Calculated properties

scheelite-type CaMoO$_4$ (space group #88), substitutional Sc impurity at the Ca site (Sc$_\text{Ca}$), sublattice concentration 1/8 / HSE / calculated widest gap near the Fermi level: 3.969 eV / calculated gap between filled and empty levels: 0.000 eV / net spin moment of the cell: 1 μB / largest spin moment on one atom: 0.242 μB [experiment: undoped CaMoO4 (tetragonal scheelite, I41/a): band gap 3.79 eV (powder, UV-vis diffuse reflectance)]
PbZnS$_2$ (space group #156), neutral Pb vacancy (V$_\text{Pb}$) (4-fold site), 32-site supercell / HSE06+D3(BJ) (remark: doubtful: the moment doesn't fit the electron count, so bands are partly filled on this k-mesh) / calculated widest gap near the Fermi level: 0.937 eV / calculated gap between filled and empty levels: 0.000 eV / net spin moment of the cell: 1.5 μB / largest spin moment on one atom: 0.131 μB
Ag$_2$PbBr$_4$ (space group #12), substitutional Cl impurity at the Br site (Cl$_\text{Br}$) (2-fold site), sublattice concentration 1/16 / optB88-vdW / calculated widest gap near the Fermi level: 2.316 eV / calculated gap between filled and empty levels: 2.316 eV
Al$_3$B$_3$P$_4$As$_2$ (space group #156) / PBE0 / calculated widest gap near the Fermi level: 1.680 eV / calculated gap between filled and empty levels: 1.680 eV
K$_2$H$_2$VOF$_5$ (space group #15), substitutional Mn impurity at the vanadium site (Mn$_\text{V}$), sublattice concentration 1/4 / HSE (remark: doubtful) / calculated widest gap near the Fermi level: 2.551 eV
In$_2$Al$_5$As$_5$Sb$_2$ (space group #8) / GGA-PBEsol / calculated widest gap near the Fermi level: 0.385 eV / calculated gap between filled and empty levels: 0.385 eV
Cs$_3$RbAg$_2$P$_2$ (space group #6), neutral antisite Rb on the Ag sublattice (Rb$_\text{Ag}$), 32-site supercell / BLYP / calculated widest gap near the Fermi level: 0.842 eV / calculated gap between filled and empty levels: 0.842 eV
AgCu2PS4 (space group Pmn21) / HSE (remark: doubtful: differences from other cells or methods may come from unequal k-meshes, smearings or other settings) / calculated widest gap near the Fermi level: 2.492 eV